Simulation summary

- SnSiSSe3 in P3m1, #156: rVV10 elastic constant C13 15.70 GPa, elastic constant C33 34.52 GPa, elastic constant C44 9.34 GPa, Poisson's ratio (Hill average) 0.269
- RbK3Br4F4 in Amm2: r2SCAN volume 25 Å³/atom
- Li2HfI6 in P-31m, #162: DD-r2SCANH calculated band gap 3.9 eV
- La4SiGeS2 in I-4m2, #119: HSE06 (remark: without LO-TO splitting) top optical phonon 235 cm-1
- Ga4AlP2As3 in R3m, #160, -1.5% biaxial strain in the (0001) plane: HSE06 calculated smallest direct gap 2.009 eV, energy relative to the unstrained cell 5.847 meV/atom, mean in-plane stress, positive in tension -2.919 GPa
- Ba3STe2 in I4/mmm, #139: PBEsol+D3 (remark: doubtful) mean electron mass 0.38 m_e
- Mg3SeS2 in Cmcm: PBEsol mean electronic relative permittivity 5.949, long-wavelength refractive index (mean over directions) 2.439
- BeAg2TiS4 in I-42m, #121: TPSSh calculated smallest direct gap 2.002 eV
- MoFeCoSi in F-43m, #216: r2SCAN lowest optical phonon at the zone centre (negative if imaginary) 223.4 cm⁻¹
- Mo2IrSi3 in P4/mmm, +3% biaxial strain in the (110) plane: r2SCAN lowest optical phonon at the zone centre (negative if imaginary) 24.57 cm⁻¹
- Ba2ZrSnO6 in Fm-3m: HSE06 calculated band gap 5.9 eV; vs observed: BaZr0.5Sn0.5O3 (alloy, Pm-3m): band gap 4.2 eV (UV-vis diffuse reflectance at room temperature)
- In2Al2N3As in Pmm2: HSE06 lowest optical phonon at the zone centre (negative if imaginary) 70.26 cm⁻¹
- Ba2TiSnO6 in Fm-3m, #225, at 1.5 GPa: rigid-ion Morse (force field) volume 13 Å³/atom
- ordered Ba0.75Ca0.25S in Cmmm, #65: r2SCAN (remark: doubtful) mean electron mass 0.45 m_e
- Hf2TiS6 in P-3m1, #164, -2% biaxial strain in the (0001) plane: HSE06+D3 (remark: without LO-TO splitting) top optical phonon 396 cm-1
- ErMnCo4 in F-43m, #216: r2SCAN volume 14 Å³/atom
- HgZn3TeS3 in Cm, #8: HSE06 mean distance from S to its 4 nearest neighbours 2.440 Å, mean distance from Te to its 4 nearest neighbours 2.614 Å
- AuPd2 in Immm, #71: PBEsol (remark: without LO-TO splitting) top optical phonon 182 cm-1
- Ba4Au in Pm-3m, #221: HSE06 lowest optical phonon at the zone centre (negative if imaginary) 37.01 cm⁻¹
- ordered Sn0.125Ge0.625Si0.25 in Cmm2, #35: PET-OMAD-S (machine-learned potential) energy of formation 0.1 eV/atom
- Rb5NaC2O6F2 in Pm, #6: SevenNet-l3i5 (machine-learned potential) energy of formation -2.0 eV/atom
- KInS in Pnma, #62: r2SCAN density of states within about 0.4 eV of the Fermi level 0.169 states/eV per atom
- In2H2O2SeS in Pm, #6: LDA (remark: doubtful: it includes the strain energy of another functional's geometry) energy of formation -1.1 eV/atom
- Hf2Pt2S2Te5Se in Cm, #8: LDA density of states within about 0.4 eV of the Fermi level 0.271 states/eV per atom
- Pb2AlNbO6 in Pmm2: PBEsol (remark: without LO-TO splitting) top optical phonon 713 cm-1
- iron disilicide (FeSi2) in P4/mmm, #123: HSE06 calculated band gap 0.0 eV; vs observed: FeSi2 (β, orthorhombic, Cmce): band gap 0.87 eV (298 K, direct)
- Sr2RuAgN in P4/mmm, #123: HSE03 density of states within about 0.2 eV of the Fermi level 0.325 states/eV per atom
- TaSiTe in P4/nmm: LDA calculated band gap 0.0 eV
- Ga4BAs5 in R3m, #160, -1% uniaxial strain along [11-20]: MACE-MPA-0 (machine-learned potential) lowest optical phonon at the zone centre (negative if imaginary) 43.69 cm⁻¹
- rock-salt TiC in Fm-3m, +0.75% uniaxial strain along [001]: HSE03 (remark: without LO-TO splitting) top optical phonon 534 cm-1
- Mg3Cd3Se2Te4 in P3m1, +0.5% biaxial strain in the (0001) plane: MACE-MPA-0 (machine-learned potential) energy relative to the unstrained cell 0.327 meV/atom, mean in-plane stress, positive in tension 0.312 GPa
- TiNiCuAl in F-43m, #216, +0.5% biaxial strain in the (001) plane: vdW-DF-C09 volume 13 Å³/atom